Computed values

formula & symmetry & system & observed & method & remark & result \\
\hline
plumbous oxide (PbO) & - & two-dimensional structure, uniaxially strained in-plane by +1.5%, normal to a shortest lattice vector & - & GGA-PBE & - & conduction band minimum below the vacuum level 2.05 eV \\
high quartz (silicon(IV) oxide) & - & biaxial ε$_{∥}$ = +0.75%, (10$\bar{1}$0) plane & unstrained SiO2 (P6222): volume = 13.23 Å³/atom (diffraction) & GGA-PBE & - & average volume per atom 14.1 Å³ per atom \\
Cs$_{2}$MoZnF$_{6}$ (cesium molybdenum zinc fluoride) & Fm$\bar{3}$m & - & - & LDA & - & total magnetic moment per atom 0.20 μB per atom \\
GaInPAs & Cm & [010] axis strained uniaxially by +0.75% & - & GGA-PBEsol & - & a-axis lattice constant 13.50 Å; cell length b 4.095 Å; c-axis length 11.51 Å; mass per unit volume 5.026 g cm⁻³; average nearest-neighbor distance 2.438 Å; minimum first-shell distance around P 2.358 Å \\
cadmium diphosphate (Cd$_{2}$P$_{2}$O$_{7}$) & C2/m & under 3 GPa & - & r²SCAN & - & electron band mass 0.43 m_0 \\
alpha-GeSe & Pnma & - & formation enthalpy = -50.3 kJ/mol (298.15 K, fluorine combustion calorimetry) & revTPSS & doubtful: it includes the strain energy of another functional's geometry & ΔH$_{f}$ -0.27 eV per atom \\
ordered In$_{0.5}$Ga$_{0.5}$Se & I222 & - & - & PET-MAD-S 1.6 (machine-learned potential) & - & ΔH$_{f}$ -0.51 eV per atom \\
MnZrO$_{3}$ (manganese zirconium oxide) & R3c & - & - & GGA-PBEsol & not the ground state; doubtful & direction-averaged hole mass m$_{h}$ (harmonic mean) 2.610 m_0 \\
yttrium orthotantalate (YTaO$_{4}$) & P2$_{1}$/c & - & YTaO4 (M' monoclinic, P2/c): formation enthalpy = -2067 kJ/mol (powder, 298 K, oxide melt solution calorimetry with literature oxide enthalpies) & GGA-PBEsol & doubtful: it includes the strain energy of another functional's geometry & ΔH$_{f}$ -3.43 eV per atom \\
InVP2I2 & P-6m2 & - & - & PBE+D3(BJ) & - & a-axis lattice constant 3.768 Å; c-axis length 12.29 Å; mass per unit volume 5.288 g cm⁻³; average nearest-neighbor distance 2.674 Å \\
ZrSiC$_{2}$ & Pm & - & - & r²SCAN & - & average volume per atom 12.6 Å³ per atom \\
Cu2PbGeS4 & I-4 & +2.4% biaxial strain in the (001) plane, other dimensions held & - & PET-MAD-S 1.6 (machine-learned potential) & without LO-TO splitting & maximum zone-center phonon frequency (no LO-TO splitting) 312 cm-1 \\
BAlAsSb & Pmm2 & - & - & GGA-PBEsol & doubtful: it includes the strain energy of another functional's geometry & ΔH$_{f}$ 0.19 eV per atom \\
ordered Ga$_{0.2}$Al$_{0.8}$As & R3m & - & - & GFN1-xTB (tight binding) & without LO-TO splitting & maximum zone-center phonon frequency (no LO-TO splitting) 366 cm-1 \\
ZrGe2 & Cmcm & +2.4% uniaxial strain along [100] & unstrained ZrGe2 (Cmcm): volume = 17.78 Å³/atom (diffraction) & GGA-PBEsol & - & average volume per atom 17.9 Å³ per atom \\
ε-SnAg$_{3}$ & - & biaxial ε$_{∥}$ = +0.75%, (001) plane & unstrained SnAg3 (Pmmn): volume = 18.49 Å³/atom (diffraction) & PET-OMAD-S (machine-learned potential) & - & average volume per atom 18.2 Å³ per atom \\
Zr$_{2}$CrSi$_{6}$ (zirconium chromium silicide) & C222 & - & - & GGA-PBE & - & N(E) within ~0.2 eV of E$_{F}$ 0.348 states/eV per atom \\
La$_{2}$YLuO$_{6}$ (lanthanum yttrium lutetium oxide) & P3m1 & [0001] axis strained uniaxially by +0.5% & - & GGA-PBE & doubtful & direction-averaged hole mass m$_{h}$ (harmonic mean) 1.216 m_0 \\
V$_{3}$GeN & Cmcm & under 10 GPa & - & LDA & - & N(E) within ~0.2 eV of E$_{F}$ 0.721 states/eV per atom \\
Ta$_{5}$MoC$_{6}$ (tantalum molybdenum carbide) & C2/m & under 5 GPa & - & LDA & - & calculated band gap 0.00 eV \\
NaCuO (sodium copper oxide) & P4/mmm & - & NaCuO (I4/m): volume = 15.31 Å³/atom (diffraction) & GGA-PBE & - & average volume per atom 14.7 Å³ per atom \\
Au-Fe compound Au$_{3}$Fe & C2/m & - & - & GGA-PBEsol & - & avg. NN distance at the Au site (12 neighbors) 2.826 Å \\
Ga2S2Se & P-3m1 & on the lattice of Sc2S2Se & - & r²SCAN+rVV10 & - & N(E) within ~0.2 eV of E$_{F}$ 0.348 states/eV per atom \\
cubic barium zirconium oxide & Pm$\bar{3}$m & under 1.5 GPa & BaZrO3 (Pm-3m) at ambient pressure: volume = 14.73 Å³/atom (diffraction) & GGA-PBE & - & average volume per atom 15.0 Å³ per atom \\